Computed values

Within DFT (PBEsol), Ge₃SiO₈ (P2/m) is found to have a V/N of 9.1 Å^3/atom.
Al2Ga2Sb3Bi (Pmm2) was studied in PET-MAD-S 1.6 (machine-learned potential), where its V/N equals 29.9 Å^3/atom.
C40 CrSi₂ was studied in DFT (PBE), where its V/N equals 11.9 Å^3/atom. When CrSi2 (P6422) is measured, the volume is 12.02 Å³/atom (diffraction).
chalcopyrite GaCuSe₂ was studied in vdW-DF-C09, where its V/N equals 22.3 Å^3/atom. As measured, it has a volume of 21.76 Å³/atom (293 K, diffraction).
Within PET-OMAD-S (machine-learned potential), Zr₆ScMgSi₈ (C2) is found to have a V/N of 17.3 Å^3/atom.
zincblende ScN was studied in r2SCAN+rVV10, where its V/N equals 14.4 Å^3/atom. When ScN (Fm-3m) is measured, the volume is 11.39 Å³/atom (diffraction).
Mg2LaNi (Cmcm) was studied in MACE-MPA-0 (machine-learned potential) (remark: doubtful: it relaxed to a cell whose proportions differ from the given one's by over 8%), where its V/N equals 22.6 Å^3/atom. In the lab, it shows a volume of 22.75 Å³/atom (diffraction).
Within PET-OMat-S+D3(BJ) (machine-learned potential), Ga₃InSe₄ (Cm) is found to have a V/N of 25.7 Å^3/atom.
In₄TeSe₂S (Pm) was studied in PET-OMat-S+D3(BJ) (machine-learned potential), where its V/N equals 30.3 Å^3/atom.
Within DFT (PBE), CdMgS₂ (P4/mmm) is found to have a V/N of 19.5 Å^3/atom.
Within PW91, face-centered cubic Pd is found to have a V/N of 15.4 Å^3/atom. Experiment gives Pd (Fm-3m) a volume of 14.71 Å³/atom (diffraction).
PbBr₂ (P6₃mc) was studied in DFT-LDA, where its V/N equals 32.6 Å^3/atom. Experiment gives PbBr2 (Pnma) a volume of 30.32 Å³/atom (diffraction).
Within SevenNet-0 (machine-learned potential), HgMnSeTe (P3m1) (remark: not the ground state) is found to have a V/N of 31.5 Å^3/atom.
Within DFT (PBEsol), hafnon (HfSiO₄) is found to have a V/N of 10.9 Å^3/atom. In the lab, HfSiO4 (I41/amd) shows a volume of 10.73 Å³/atom (diffraction).
Al₃GaN₄ (P3m1) was studied in DFT (PBEsol), where its V/N equals 10.7 Å^3/atom.
Lu2Pd2In (P4/mbm) was studied in PET-OMat-S (machine-learned potential), where its V/N equals 21.2 Å^3/atom.
Within DFT (PBE), Ge₃C (P3m1) is found to have a V/N of 17.8 Å^3/atom.
Within DFT (PBEsol), GaIn₃P₃As (P1) is found to have a V/N of 24.7 Å^3/atom.
Within PET-OMat-S (machine-learned potential), Ga₃As₂Sb (Imm2) is found to have a V/N of 25.8 Å^3/atom.
NiPtFe₂ (Pmmm) was studied in MACE-MPA-0 (machine-learned potential), where its V/N equals 12.9 Å^3/atom.
Within DFT-LDA, BaCO3 (Pnma) is found to have a V/N of 14.3 Å^3/atom. When it is measured, the volume is 15.23 Å³/atom (diffraction).
Within PET-OMat-S (machine-learned potential), TaCr4NbC6 (Pmmm) is found to have a V/N of 9.7 Å^3/atom.
Ta₂C (R3̄m) was studied in DFT (PBEsol), where its V/N equals 13.7 Å^3/atom. Experiment gives Ta2C (P-3m1) a volume of 13.77 Å³/atom (293 K, diffraction).
SnSiO₄ (C2) was studied in MACE-MPA-0 (machine-learned potential), where its V/N equals 18.6 Å^3/atom.